CuGaCl4 (P-42c) | r²SCAN+rVV10 (remark: without LO-TO splitting) | highest zone-center phonon: 387 cm⁻¹
NaHoTi2O6 (Pmn2_1) | r2SCAN (remark: without LO-TO splitting) | highest zone-center phonon: 806 cm⁻¹
LuOBr (P4/nmm) | r2SCAN (remark: without LO-TO splitting) | highest zone-center phonon: 579 cm⁻¹
CuGaSi2P4 (Pmn21) | r2SCAN (remark: without LO-TO splitting) | highest zone-center phonon: 510 cm⁻¹
Pb3Te2Se (P-3m1) | r²SCAN+rVV10 (remark: without LO-TO splitting) | highest zone-center phonon: 134 cm⁻¹
CaZn(SeCN)4 (P-1) | r2SCAN (remark: without LO-TO splitting) | highest zone-center phonon: 2166 cm⁻¹
AgVO3 (R3c) | r2SCAN (remark: without LO-TO splitting) | highest zone-center phonon: 886 cm⁻¹; vs lab value: AgVO3 (C2/c): highest zone-centre phonon 930 cm⁻¹ (powder, ATR-FTIR)
Sr3CaSi2S8 (P1) | r2SCAN (remark: without LO-TO splitting) | highest zone-center phonon: 553 cm⁻¹
B2O3 (P32) | r2SCAN (remark: without LO-TO splitting) | highest zone-center phonon: 1274 cm⁻¹
ReTe2 (F-43m) | r²SCAN+rVV10 (remark: without LO-TO splitting) | highest zone-center phonon: 262 cm⁻¹
CdAlBO4 (I-4) | r2SCAN (remark: without LO-TO splitting) | highest zone-center phonon: 929 cm⁻¹
YBiF6 (Amm2) | r2SCAN (remark: without LO-TO splitting) | highest zone-center phonon: 453 cm⁻¹
BeF2 (I-43m) | r²SCAN+rVV10 (remark: without LO-TO splitting) | highest zone-center phonon: 921 cm⁻¹
CsNaPdP2 (Cmcm) | r²SCAN+rVV10 (remark: without LO-TO splitting) | highest zone-center phonon: 509 cm⁻¹
Ba3(AsO4)2 (R-3m) | r2SCAN (remark: without LO-TO splitting) | highest zone-center phonon: 836 cm⁻¹
HgAsO3 (P-31m) | r²SCAN+rVV10 (remark: without LO-TO splitting) | highest zone-center phonon: 744 cm⁻¹